Simulation summary

## wurtzite BN
PBEsol+D3(BJ) results
volume: 5.8 Å³ per atom
experiment: BN (F-43m): volume = 5.91 Å³/atom (diffraction)

## HfGa$_{4}$O$_{8}$ in #12
PBEsol results
mean distance from the Hf site to its 6 nearest neighbours: 2.063 Å